{"compound": "Cu2HgZrSe2Te2", "space_group": "Fmm2", "system": "+2% biaxial strain in the (100) plane", "method": "r2SCAN+D3(BJ)", "strain-induced change in total energy [meV per atom]": 5.447, "direction-averaged in-plane stress σ_ip (positive for tension) [GPa]": 1.637}
{"compound": "ScTiN₂", "space_group": "R3̄m, no. 166", "method": "SG4", "ρλ perpendicular to the c-axis [10⁻¹⁶ Ω m²]": 9.927, "ρλ along the c-axis [10⁻¹⁶ Ω m²]": 9.296}
{"compound": "Ca₂ScO₃Cl", "space_group": "P4/nmm, no. 129", "system": "on the lattice of Sr2ScO3Cl", "method": "HSE06", "calculated smallest direct gap [eV]": 5.504}
{"compound": "AlSb", "space_group": "F-43m", "method": "HSE06", "calculated smallest direct gap [eV]": 2.268, "lab value": "smallest direct gap = 2.2 eV"}
{"compound": "Ti4AlC2S", "space_group": "P-6m2", "method": "PBEsol", "bulk resistivity at room temperature [μΩ·cm]": 18.0}
{"compound": "rutile SnO₂", "system": "at 5 GPa", "method": "GLLB-SC", "electron effective mass m* [mₑ]": 0.26, "lab value": "SnO2 (P42/mnm) at ambient pressure: electron mass = 0.3 m_e (density-of-states)"}
{"compound": "CGe₉Si₂", "space_group": "P3m1, no. 156", "method": "PBEsol", "c33 [GPa]": 194.0, "c44 [GPa]": 43.29, "polycrystalline Poisson's ratio ν (Hill average)": 0.236, "Vickers hardness predicted by an empirical model [GPa]": 7.636, "longitudinal sound velocity v_l (polycrystalline) [km/s]": 5.476, "transverse acoustic velocity v_T in polycrystalline form [km/s]": 3.217}
{"compound": "Sn₄PbS₂Se₃", "space_group": "Imm2, no. 44", "method": "PBEsol", "remark": "doubtful: differences from other cells or methods may come from unequal k-meshes, smearings or other settings", "ω_max(Γ) of the simulation cell [cm^-1]": 191.7}
{"compound": "Cd₃Al₃Sb₂AsSe₃", "space_group": "Cm, no. 8", "method": "PBEsol", "longitudinal sound velocity v_l (polycrystalline) [km/s]": 4.181, "transverse acoustic velocity v_T in polycrystalline form [km/s]": 2.182, "elastic Debye temperature θ_D [K]": 241.4}
{"compound": "Cs₂Rb₂AuI₃", "space_group": "Cmmm, no. 65", "method": "evGW@r2SCAN", "calculated E_g [eV]": 6.09}
{"compound": "Na₂AgSb", "space_group": "Cmcm, no. 63", "method": "DSH", "calculated smallest direct gap [eV]": 1.238}
{"compound": "ordered Hf₁.₅Zr₀.₅Pd", "space_group": "P4mm, no. 99", "method": "r2SCAN", "mean density of states in a window of roughly ±0.4 eV centred on E_F [states/eV per atom]": 0.645, "ω_max(Γ) of the simulation cell [cm^-1]": 208.7}
{"compound": "Hf₄N", "space_group": "Pm3̄m, no. 221", "method": "HSE06", "remark": "doubtful: it includes the strain energy of another functional's geometry", "formation enthalpy [eV/atom]": -0.70}
{"compound": "CdBiO2I", "space_group": "I4mm", "method": "r2SCAN", "energy at which optical absorption first reaches 10 per micrometre [eV]": 3.262, "R(589 nm) [%]": 21.32, "n(589 nm)": 2.715, "imaginary part of the refractive index at 589 nm": 0.001, "n(193 nm)": 1.855, "imaginary part of the refractive index at 193 nm": 1.885}
{"compound": "Cu₄SO₃", "space_group": "I4̄2m, no. 121", "method": "HSE06", "cell volume per atom [Å^3/atom]": 12.5}
{"compound": "YSc₂In₂N₅", "space_group": "Cm, no. 8", "system": "+4.5% biaxial strain in the (001) plane, other dimensions held", "method": "HSE06", "calculated smallest direct gap [eV]": 2.250}
{"compound": "K₂ThCu₂S₄", "space_group": "C2/m, no. 12", "method": "r2SCAN", "unit-cell edge length a [Å]": 14.53, "b-axis length [Å]": 4.013, "lattice constant c [Å]": 7.617, "crystal density [g/cc]": 4.505, "average nearest-neighbor distance [Å]": 2.594, "β (conventional cell) [deg]": 110.2, "lab value": "a = 14.522, b = 4.026, c = 7.566 Å (on the paper's own axes)"}
{"compound": "InSiTe₃", "space_group": "R3̄, no. 148", "method": "r2SCAN+rVV10", "direction-averaged hole mass m_h (harmonic mean) [mₑ]": 0.603}
{"compound": "RbLiCdF6", "space_group": "P312", "method": "r2SCAN", "remark": "without LO-TO splitting", "highest Γ-point phonon frequency [cm^-1]": 452}
{"compound": "Al₃P₂As", "space_group": "Imm2, no. 44", "method": "HSE06", "calculated smallest direct gap [eV]": 2.296}
{"compound": "ordered Sn₀.₄₃₇₅Ge₀.₃₇₅Si₀.₁₈₇₅", "space_group": "Pm, no. 6", "method": "optB88-vdW", "remark": "doubtful: it includes the strain energy of another functional's geometry", "formation enthalpy [eV/atom]": 0.10}
{"compound": "spinel Si₃N₄", "method": "r2SCAN", "lowest zone-center optical phonon frequency (negative if imaginary) [cm^-1]": 319.4, "average high-frequency dielectric constant": 4.904, "long-wavelength index of refraction (isotropic average)": 2.215, "refractive index difference n_e − n_o": 0.000, "lab value": "Si3N4 (amorphous): electronic permittivity = 4.2, refractive index = 2 (transparent range)"}
{"compound": "In₂Al₅P₃As₄", "space_group": "R3m, no. 160", "system": "on the lattice of In2Ga5P3As4", "method": "HSE06", "calculated smallest direct gap [eV]": 2.299}
{"compound": "BaMgO₂", "space_group": "P4/nmm, no. 129", "method": "rigid-ion Morse (force field)", "cell volume per atom [Å^3/atom]": 15.2}